{"compound": "Ta₂VO₃(AsO₄)₃", "space_group": "P2/c", "method": "r2SCAN+D4", "K0 [GPa]": 75}
{"compound": "Gd₂MgHfO₆", "space_group": "Ibca", "method": "r²SCAN", "net magnetic moment μ [Bohr magnetons per atom]": 0.00}
{"compound": "Ru₈PdZn₇Sb₈", "space_group": "Fm3̄m", "method": "r2SCAN+rVV10", "net magnetic moment μ [Bohr magnetons per atom]": 0.00}
{"compound": "Dy₃YN₄", "space_group": "P6₃/mmc", "method": "r²SCAN", "enthalpy of formation [eV atom⁻¹]": -1.88}
{"compound": "Ba₄CuAsS₃", "space_group": "P6₃/mmc", "system": "neutral missing S atom (V_S)", "method": "r²SCAN", "vacancy-induced change in total magnetic moment [Bohr magnetons]": 1.01}
{"compound": "SrCu₂O₃", "space_group": "Cmmm", "method": "r2SCAN+U", "net magnetic moment μ [Bohr magnetons per atom]": 0.00}
{"compound": "K2HfGeO5", "space_group": "Cmcm", "method": "DD-RSH-CAM with spin-orbit coupling", "calculated band-gap energy [eV]": 7.39}
{"compound": "SnGe₃O₆", "space_group": "R3", "method": "r²SCAN", "shear modulus [GPa]": 27, "modulus of elasticity in tension [GPa]": 67}
{"compound": "Cs₃Al₂H₃F₆", "space_group": "P6₃/m", "method": "r2SCAN+rVV10", "density [g/cm^3]": 2.72, "decomposition energy (negative if stable) [meV per atom]": 61, "cohesive energy (E_coh) [eV atom⁻¹]": 4.05}
{"compound": "Cd₂GeSiAsP₃", "space_group": "P1", "method": "G0W0 with spin-orbit coupling", "calculated band-gap energy [eV]": 1.91}
{"compound": "LuNi₄", "space_group": "P3₁12", "method": "r²SCAN", "mean atomic volume [Å³/atom]": 13.1, "experiment": "volume 13.92 Å³/atom (diffraction)"}
{"compound": "Fe₂TaGa (110)", "space_group": "Fm3̄m", "system": "spin-unpolarized", "method": "r2SCAN+rVV10", "surface energy γ [J/m^2]": 3.28}
{"compound": "InAl3N4", "space_group": "Pmn21", "method": "DD-RSH-CAM with spin-orbit coupling", "calculated band-gap energy [eV]": 4.56}
{"compound": "AuHg2", "space_group": "P63/mmc", "method": "r2SCAN+rVV10", "mean atomic volume [Å³/atom]": 21.0}
{"compound": "NiPt₃Zn₄", "space_group": "I4/mmm", "method": "r²SCAN", "enthalpy of formation [eV atom⁻¹]": -0.53}
{"compound": "Sr₈Bi₃AsTe₂", "space_group": "C2", "method": "r2SCAN+rVV10", "net magnetic moment μ [Bohr magnetons per atom]": 0.00}
{"compound": "Ta2Mo2O11", "space_group": "R-3m", "method": "r²SCAN", "enthalpy of formation [eV atom⁻¹]": -2.56}
{"compound": "Ba₃SrTe₂Se₂", "space_group": "Pm", "method": "r2SCAN+rVV10", "density [g/cm^3]": 4.98, "decomposition energy (negative if stable) [meV per atom]": 32, "cohesive energy (E_coh) [eV atom⁻¹]": 4.60}
{"compound": "SrReO₄", "space_group": "Ama2", "method": "r²SCAN", "enthalpy of formation [eV atom⁻¹]": -2.34}
{"compound": "Na₄Ga₃Ge₃O₁₂(OH)", "space_group": "Cc", "method": "derived from HSE06, and from the study of self-trapping (r2SCAN, with the carrier's self-interaction removed), with any spin-orbit correction", "calculated conduction band minimum relative to the small hole polaron level, with any spin-orbit correction to Eg [eV]": 1.83}
{"compound": "Na₃InV₂O₈", "space_group": "Pnnm", "method": "r²SCAN", "density [g/cm^3]": 3.75, "decomposition energy (negative if stable) [meV per atom]": 7, "cohesive energy (E_coh) [eV atom⁻¹]": 5.05}
{"compound": "Ag2S3", "space_group": "C2/c", "method": "r2SCAN+rVV10", "shear modulus [GPa]": 18, "modulus of elasticity in tension [GPa]": 48}
{"compound": "Th₄Ge₃Bi", "space_group": "I4/mmm", "method": "r2SCAN+rVV10", "enthalpy of formation [eV atom⁻¹]": -0.85}
{"compound": "V5W3Re10Al2", "space_group": "I4/mmm", "method": "r²SCAN", "calculated band-gap energy [eV]": 0.00}